{"formula": "Ni6Al2BiSb", "sg": "Pmm2", "xc": "MACE-MPA-0 (machine-learned potential)", "shear modulus (VRH average) [GPa]": 43.97, "E_Hill [GPa]": 118.0, "ν_VRH": 0.342, "longitudinal wave velocity of the polycrystalline aggregate [km s⁻¹]": 4.771, "transverse wave speed c_T in a polycrystalline solid [km s⁻¹]": 2.336, "θ_D from elastic constants [K]": 315.4}
{"formula": "R8 Si", "sg": "R-3", "case": "(0001) in-plane biaxial strain of -1%", "xc": "PBEsol", "lowest zone-center optical phonon frequency (negative if imaginary) [cm⁻¹]": 113.5}
{"formula": "karrooite (MgTi2O5)", "case": "(001) in-plane biaxial strain of +1.5%", "xc": "PET-MAD-S 1.6+D3(BJ) (machine-learned potential)", "E_strain [meV per atom]": 5.572, "mean in-plane stress σ_∥ (positive = tensile) [GPa]": 5.183}
{"formula": "Al3PAsSb", "sg": "Cm", "case": "using the Ga3PAsSb cell parameters", "xc": "HSE06", "calculated minimum direct band gap [eV]": 1.492}
{"formula": "ordered In0.5Ga0.5Se", "sg": "P4/mmm", "xc": "PBEsol", "volume per atom [A^3/atom]": 23.2}
{"formula": "TiO", "sg": "P-62m", "xc": "SCAN", "remark": "doubtful", "DOS within ~0.2 eV of E_F [states/eV per atom]": 0.106}
{"formula": "SrZrO3", "sg": "Pm-3m", "case": "under 20 GPa pressure", "xc": "GW (G0W0 from PBE)", "calculated minimum direct band gap [eV]": 5.350}
{"formula": "ordered Sc0.5Ga0.25Al0.25N", "sg": "Pmm2", "xc": "mBJ", "directionally averaged hole effective mass (harmonic mean) [m_e]": 0.575}
{"formula": "CaAl2HfO6", "sg": "Pmma", "case": "Pmma-ordered, unlike-pair fraction 67%", "xc": "PBEsol", "electron effective mass [m_e]": 1.10}
{"formula": "B2NP", "sg": "P3m1", "xc": "HSE06", "calculated minimum direct band gap [eV]": 1.848}
{"formula": "Bi2Te2Se", "case": "sheet, +2.4% biaxial strain in its plane", "xc": "PBE+D3", "ionization potential (IP) [eV]": 5.62}
{"formula": "Cu2CoSiS4", "sg": "I-42m", "case": "at 10 GPa", "xc": "TPSS", "calculated band-gap energy [eV]": 0.00}
{"formula": "WSeTe", "case": "sheet", "xc": "PBE", "calculated minimum direct band gap [eV]": 1.348}
{"formula": "RbLuSe2", "sg": "R-3m", "case": "-1.5% uniaxial strain along [0001]", "xc": "PBE", "remark": "without LO-TO splitting", "ω_max(Γ) [cm⁻¹]": 167}
{"formula": "BaPbBr6", "sg": "R-3m", "xc": "WC", "remark": "doubtful: the cell is unstable against strain in DFT", "second-order elastic constant C11 [GPa]": 14.03, "second-order elastic constant C12 [GPa]": 24.60, "second-order elastic constant C13 [GPa]": 24.79, "second-order elastic constant C33 [GPa]": 65.25, "second-order elastic constant C44 [GPa]": 10.58}
{"formula": "δ-TiN", "case": "(001) in-plane biaxial strain of -1%", "xc": "GFN1-xTB (tight binding)", "volume per atom [A^3/atom]": 9.1, "measured": "unstrained TiN (Fm-3m): volume 9.49 Å³/atom (diffraction)"}
{"formula": "TaWS2Se2", "sg": "P3m1", "case": "(0001) in-plane biaxial strain of -0.75%", "xc": "vdW-DF-C09", "remark": "doubtful: the average over energy may be far from the value at the Fermi level itself, and can even change the other way", "DOS within ~0.2 eV of E_F [states/eV per atom]": 0.438}
{"formula": "ordered Hf0.75Zr0.25O2", "sg": "P-4m2", "case": "(110)-plane biaxial strain: +1.6%, cell clamped out of plane", "xc": "PBE", "remark": "doubtful", "directionally averaged hole effective mass (harmonic mean) [m_e]": 1.220}
{"formula": "ZrSn3S8", "sg": "R-3m", "xc": "r2SCAN", "electron effective mass [m_e]": 0.46}
{"formula": "InGaS2", "sg": "P-6m2", "case": "+2% biaxial strain in the (0001) plane", "xc": "HSE06", "calculated minimum direct band gap [eV]": 1.543}
{"formula": "Cr", "sg": "Im-3m", "xc": "PBE", "DOS within ~0.2 eV of E_F [states/eV per atom]": 0.705, "avg. Fermi velocity v_F [10⁵ m/s]": 5.186, "shear modulus (VRH average) [GPa]": 126.6, "E_Hill [GPa]": 326.6, "second-order elastic constant C11 [GPa]": 491.2, "second-order elastic constant C12 [GPa]": 144.2, "measured": "shear modulus 115 GPa (293 K, isotropic aggregate), Young's modulus 290 GPa (bcc), C11 339.8 GPa (bcc, 298 K), C12 67.8 GPa (single crystal, 293 K)"}
{"formula": "ordered In0.5Al0.5As0.5Sb0.5", "sg": "P3m1", "case": "uniaxially strained by +0.5% along [11-20]", "xc": "PBEsol", "remark": "without LO-TO splitting", "ω_max(Γ) [cm⁻¹]": 293}
{"formula": "WV2ReS8", "sg": "Pmm2", "xc": "r2SCAN+D3(BJ)", "volume per atom [A^3/atom]": 17.3}
{"formula": "2H-WSe2", "sg": "P63/mmc", "xc": "GW (G0W0 from PBE)", "calculated band-gap energy [eV]": 1.23, "measured": "band gap 1.2 eV (indirect)"}
{"formula": "ordered GaP0.25As0.5Sb0.25", "sg": "Amm2", "xc": "PBE", "longest Sb–X distance (X = first-shell neighbor) [angstrom]": 2.623}
{"formula": "Hg2ZnTe3", "sg": "C2", "case": "(100)-plane biaxial strain: +2%, cell clamped out of plane", "xc": "PET-OMat-S (machine-learned potential)", "E_strain [meV per atom]": 2.440, "mean in-plane stress σ_∥ (positive = tensile) [GPa]": 0.572}
{"formula": "ScVAlAs", "sg": "Pm", "xc": "PBEsol", "lattice constant a [angstrom]": 5.166, "lattice parameter b [angstrom]": 3.723, "cell parameter along the c axis [angstrom]": 6.779, "ρ [g cm⁻³]": 5.038, "nearest-neighbor distance averaged over all atoms [angstrom]": 2.562, "conventional unit cell angle β [degrees]": 90.04}
{"formula": "β-tridymite SiO2", "sg": "P63/mmc", "case": "-1% uniaxial strain along [1-100]", "xc": "non-SCC DFTB (tight binding)", "E_strain [meV per atom]": 0.783, "σ_uniaxial (tensile > 0) [GPa]": -1.537}
{"formula": "Zr3SiO4", "sg": "Imm2", "xc": "PET-OMat-S (machine-learned potential)", "volume per atom [A^3/atom]": 12.7}
{"formula": "V2WO8", "sg": "Cm", "xc": "PBE+U", "net magnetization [μB/atom]": 0.00}
{"formula": "Ca2HfSnO6", "sg": "I4/m", "xc": "PBE", "calculated minimum direct band gap [eV]": 3.994}
{"formula": "ordered P2Se0.5S2.5", "sg": "Cm", "case": "under 1 GPa pressure", "xc": "PBE+D3(BJ)", "lattice constant a [angstrom]": 12.46, "lattice parameter b [angstrom]": 3.409, "cell parameter along the c axis [angstrom]": 8.667, "ρ [g cm⁻³]": 3.282, "nearest-neighbor distance averaged over all atoms [angstrom]": 2.239, "smallest first-neighbour distance of selenium [angstrom]": 2.424}